{"compound": "TiS", "space_group": "P63/mmc", "system": "-2.4% biaxial strain in the (10-10) plane", "method": "vdW-DF3-opt1", "cell volume per atom [Å³ per atom]": 14.1, "observed": "unstrained TiS (P63/mmc): volume 15.18 Å³/atom (diffraction)"}
{"compound": "tetragonal Mg2ScAg", "space_group": "P4/mmm", "method": "GGA-PBEsol", "density of states N(E) averaged over approximately EF ± 0.4 eV [states/eV per atom]": 0.727, "maximum zone-centre phonon frequency ω_max of the modelled cell [1/cm]": 329.0}
{"compound": "orthorhombic BaSr5Si2O10", "space_group": "Fmm2", "system": "-3.6% biaxial strain in the (001) plane, other dimensions held", "method": "GW (G₀W₀@r2SCAN)", "calculated bandgap energy [eV]": 5.81}
{"compound": "rhombohedral Ga4Al2BP7", "space_group": "R3m", "method": "r²SCAN", "remark": "doubtful", "κL,c(300 K) [W/(m K)]": 13.26}
{"compound": "cubic Ba2IrZnO6", "space_group": "Fm-3m", "system": "+1% biaxial strain in the (001) plane", "method": "r²SCAN", "remark": "not the ground state", "highest spin magnetic moment among all atomic sites [μB]": 1.313, "energy difference ΔE with respect to the unstrained lattice [meV/atom]": 1.396, "⟨σ∥⟩ (tension positive) [GPa]": 1.651}
{"compound": "monoclinic SiC3N4", "space_group": "Pm", "method": "GGA-PBEsol", "compression modulus [GPa]": 261}
{"compound": "TaTiMoRh", "space_group": "P4mm", "method": "PET-OMat-S (machine-learned potential)", "compression modulus [GPa]": 200}
{"compound": "CaLaRu4P4", "space_group": "Cmmm", "method": "LDA", "density of states N(E) averaged over approximately EF ± 0.4 eV [states/eV per atom]": 0.365, "ΔH_mix relative to CaRu2P2 (I4/mmm) and LaRu2P2 (I4/mmm) [meV/atom]": 4.065}
{"compound": "orthorhombic BaCuSn", "space_group": "Imm2", "method": "rev-vdW-DF2", "density of states N(E) averaged over approximately EF ± 0.2 eV [states/eV per atom]": 0.379}
{"compound": "CaIrMnSi2", "space_group": "I-4m2", "method": "PET-OMat-S (machine-learned potential)", "lowest zone-center optical phonon frequency (negative if imaginary) [1/cm]": 153.1}
{"compound": "tetragonal Ac4SeS3Br4", "space_group": "I-42m", "method": "GGA-PBEsol", "electron effective mass m* [mₑ]": 0.57}
{"compound": "monoclinic In3AlNAs3", "space_group": "Cm", "system": "on the lattice of In3AlNP3", "method": "r²SCAN", "lowest zone-center optical phonon frequency (negative if imaginary) [1/cm]": 29.43}
{"compound": "MgCdZnO3", "space_group": "P3m1", "system": "-1.5% uniaxial strain along [1-100]", "method": "DD-r2SCANH", "calculated Eg (direct) [eV]": 2.277}
{"compound": "cubic DyCu4In", "space_group": "F-43m", "method": "HSE", "density of states N(E) averaged over approximately EF ± 0.2 eV [states/eV per atom]": 1.304, "spin polarisation near the Fermi level [%]": -98.39}
{"compound": "rhombohedral ordered Ge0.5Si0.5C", "space_group": "R3m", "system": "+3.6% shear strain between [1-100] and [0001]", "method": "r²SCAN", "⟨dNN⟩ [angstrom]": 1.770, "min. Si–1NN distance [angstrom]": 1.921, "longest Si–X distance (X = first-shell neighbor) [angstrom]": 1.942}
{"compound": "tetragonal ScZrSi2P2", "space_group": "P4mm", "method": "r²SCAN", "density of states N(E) averaged over approximately EF ± 0.2 eV [states/eV per atom]": 0.456}
{"compound": "hexagonal Ti3N", "space_group": "P6_322", "method": "r²SCAN", "cell parameter a [angstrom]": 5.136, "c lattice constant [angstrom]": 4.825, "ρ_calc [g/cc]": 4.749, "⟨dNN⟩ [angstrom]": 2.067}
{"compound": "cubic VW", "space_group": "Fd-3m", "system": "-0.75% biaxial strain in the (111) plane", "method": "PET-OMat-S (machine-learned potential)", "lowest zone-center optical phonon frequency (negative if imaginary) [1/cm]": 180.8}
{"compound": "triclinic Cd2GeSiAsP3", "space_group": "P1", "method": "r²SCAN", "ρ_calc [g/cc]": 4.553, "⟨dNN⟩ [angstrom]": 2.355, "cell parameter a [angstrom]": 5.763, "lattice parameter b [angstrom]": 5.803, "c lattice constant [angstrom]": 6.737, "average distance from P to its 4 nearest neighbors [angstrom]": 2.435}
{"compound": "rhombohedral ScAs3Se2Te4", "space_group": "R3m", "method": "r2SCAN+rVV10", "ρ_calc [g/cc]": 5.850, "⟨dNN⟩ [angstrom]": 2.798, "cell parameter a [angstrom]": 3.973, "c lattice constant [angstrom]": 58.43, "mean As-site bond distance (CN = 6) [angstrom]": 2.832}
{"compound": "cubic CsAg3Br4", "space_group": "Pm-3m", "method": "r2SCAN+D3(BJ)", "remark": "doubtful: it includes the strain energy of another functional's geometry", "ΔH_mix relative to AgBr (Fm-3m) and CsBr (Fm-3m) [meV/atom]": 272.6}
{"compound": "tetragonal HfSn2", "space_group": "I4/mmm", "method": "r²SCAN", "ab-plane ρ × λ [10⁻¹⁶ Ω m²]": 8.941, "ρλ product along [001] [10⁻¹⁶ Ω m²]": 9.649}
{"compound": "hexagonal Zr2In", "space_group": "P6_3/mmc", "method": "r2SCAN+D3(BJ)", "density of states N(E) averaged over approximately EF ± 0.2 eV [states/eV per atom]": 0.983, "Drude ħω_p (rms average over x, y and z) [eV]": 3.909, "in-plane Drude plasma frequency [eV]": 3.003, "ωp ∥ c [eV]": 5.272, "direction-averaged resistivity scaling figure of merit (ρ0λ) [10⁻¹⁶ Ω m²]": 11.98, "ab-plane ρ × λ [10⁻¹⁶ Ω m²]": 18.77}
{"compound": "orthorhombic W2MoSi", "space_group": "Ama2", "system": "on the lattice of V2MoSi", "method": "GGA-PBEsol", "intrinsic resistivity at 300 K [uOhm cm]": 9.1}
{"compound": "rock-salt ScS", "space_group": "Fm-3m", "system": "-1.5% uniaxial strain along [001]", "method": "r²SCAN", "cell volume per atom [Å³ per atom]": 17.4, "observed": "unstrained ScS (Fm-3m): volume 17.23 Å³/atom (diffraction)"}
{"compound": "SrHg2In2", "space_group": "I4/mmm", "system": "on the lattice of SrHg2Al2", "method": "HSE", "lowest zone-center optical phonon frequency (negative if imaginary) [1/cm]": 47.43}
{"compound": "hexagonal TiRuSi", "space_group": "P-62m", "method": "HSE", "remark": "doubtful: it includes the strain energy of another functional's geometry", "formation energy [eV atom⁻¹]": -0.99}
{"compound": "trigonal BaSrCu2Zn2", "space_group": "P-3m1", "method": "r²SCAN", "ρ_calc [g/cc]": 5.356, "⟨dNN⟩ [angstrom]": 2.818, "cell parameter a [angstrom]": 4.392, "c lattice constant [angstrom]": 8.962, "mean Cu-site bond distance (CN = 3) [angstrom]": 2.536}
{"compound": "rhombohedral Sc2Te3", "space_group": "R-3c", "method": "GGA-PBEsol", "cell volume per atom [Å³ per atom]": 29.2, "observed": "Sc2Te3 (Fddd): volume 29.41 Å³/atom (298 K, diffraction)"}
{"compound": "β-BeO", "system": "+1% uniaxial strain along [001], other dimensions held", "method": "Tersoff (force field)", "energy difference ΔE with respect to the unstrained lattice [meV/atom]": 1.204, "uniaxial stress σ (positive in tension) [GPa]": 4.830}
{"compound": "monoclinic NaLi3B2F10", "space_group": "C2/m", "method": "HSE", "remark": "without LO-TO splitting", "ω_max(Γ) [1/cm]": 1114}
{"compound": "cubic Cs2NaInH6", "space_group": "Fm-3m", "method": "r2SCAN+D3(BJ)-ATM", "lowest zone-center optical phonon frequency (negative if imaginary) [1/cm]": 76.72, "mean clamped-ion dielectric constant": 3.650, "long-wavelength refractive index n∞ averaged over polarisation directions": 1.911, "birefringence n∥ − n⊥ relative to the optic axis": 0.000}